DFT results

* CdZn5O6 [P3m1], -0.5% biaxial strain in the (0001) plane: DFT-PBE a 3.314 Å, lattice parameter c 16.44 Å, density 5.684 g/cm^3, average distance from each atom to its closest neighbor 2.011 Å, shortest Cd–X distance (X in the first shell) 2.170 Å, maximum distance from Cd to its first-shell neighbors 2.241 Å
* Sc3InAl2N6 [P4mm], -0.8% biaxial strain in the (001) plane: DFT-PBE a 3.128 Å, lattice parameter c 13.26 Å, density 4.963 g/cm^3, average distance from each atom to its closest neighbor 2.105 Å, shortest N–X distance (X in the first shell) 2.055 Å, maximum distance from N to its first-shell neighbors 2.501 Å
* NaYS2 [R-3m]: DFT-PBEsol a 3.935 Å, lattice parameter c 19.76 Å, density 3.308 g/cm^3, average distance from each atom to its closest neighbor 2.766 Å [experiment: a = 3.96 Å (X-ray diffraction)]
* Si3C2Ge [Cm]: DFT (r2SCAN) a 12.10 Å, unit cell dimension b 3.294 Å, lattice parameter c 8.296 Å, density 3.784 g/cm^3, average distance from each atom to its closest neighbor 1.976 Å, angle between the a and c axes of the conventional cell 106.1 degrees